In experiments on Rb2SiO3 (P21/c), the volume is 19.01 Å³/atom (diffraction). At the DFT (PBE) level, rubidium metasilicate (Rb<sub>2</sub>SiO<sub>3</sub>) [Cmcm, #63] shows an average volume per atom of 19.1 Å³/atom.
According to r2SCAN+rVV10, FeCaSbBr<sub>7</sub> [P-1, #2] has an average volume per atom of 31.6 Å³/atom.
At the r2SCAN meta-GGA level, Zn2EuP2 [#164] shows an average volume per atom of 19.7 Å³/atom.
According to r2SCAN+U+rVV10, TiTeCl2 [C2/m] has an average volume per atom of 28.4 Å³/atom.
According to DFT (PBE), Os<sub>2</sub>TaTi [Pmma, #51] has an average volume per atom of 15.5 Å³/atom.
At the r2SCAN+D4 level, AcLi<sub>6</sub>Sb<sub>3</sub> [R-3m, #166] shows an average volume per atom of 21.5 Å³/atom.
According to r2SCAN+U, VBa<sub>3</sub>SiO<sub>7</sub> [P2<sub>1</sub>, #4] has an average volume per atom of 17.0 Å³/atom.
At the r2SCAN meta-GGA level, Ga<sub>2</sub>Co<sub>3</sub>Gd [P6/mmm, #191] shows an average volume per atom of 14.9 Å³/atom.
At the r2SCAN meta-GGA level, CrTa<sub>2</sub>B<sub>2</sub> [P4/mbm, #127] shows an average volume per atom of 11.3 Å³/atom.
According to DFT (PBE), Ag<sub>6</sub>TlTe<sub>3</sub> [P6<sub>3</sub>, #173] has an average volume per atom of 25.4 Å³/atom.
According to r2SCAN+U, CsNiO2 [C2/c] has an average volume per atom of 22.1 Å³/atom.
According to r2SCAN meta-GGA, sodium orthovanadate (Na<sub>3</sub>VO<sub>4</sub>) [I-42m, #121] has an average volume per atom of 14.7 Å³/atom.
According to r2SCAN meta-GGA, K2NaSbF6 [Fm-3m] has an average volume per atom of 16.9 Å³/atom.
At the r2SCAN meta-GGA level, Bi<sub>2</sub>Sr<sub>6</sub>O<sub>9</sub> [P2, #3] shows an average volume per atom of 18.4 Å³/atom.
At the r2SCAN+D4 level, SCl<sub>3</sub> [C2/m, #12] shows an average volume per atom of 26.7 Å³/atom.
According to r2SCAN meta-GGA, AlIr<sub>4</sub>Fe<sub>3</sub> [Im-3m, #229] has an average volume per atom of 13.4 Å³/atom.
According to r2SCAN+rVV10, PdLiNaO<sub>2</sub> [Imm2, #44] has an average volume per atom of 12.0 Å³/atom.
At the HSE06 hybrid DFT level, ZrAl<sub>3</sub>ZnN<sub>5</sub> [R3m, #160] shows an average volume per atom of 11.1 Å³/atom.
At the r2SCAN+U level, CaYScO4 [P4122] shows an average volume per atom of 14.5 Å³/atom.
At the r2SCAN+rVV10 level, Tl<sub>2</sub>Au<sub>3</sub>CsP<sub>2</sub> [R-3m, #166] shows an average volume per atom of 26.3 Å³/atom.
At the DFT (PBE) level, Mn<sub>2</sub>NiCl<sub>6</sub> [P-31m, #162] shows an average volume per atom of 25.8 Å³/atom.
According to r2SCAN+D4, PI3 [P63] has an average volume per atom of 41.0 Å³/atom.
In experiments on TiTe (P63/mmc), the volume is 20.34 Å³/atom (diffraction). At the r2SCAN meta-GGA level, titanium monotelluride (TiTe) [P4/nmm, #129] shows an average volume per atom of 30.6 Å³/atom.
At the HSEsol level, BeMg<sub>2</sub>N<sub>2</sub> [Ibam, #72] shows an average volume per atom of 8.9 Å³/atom.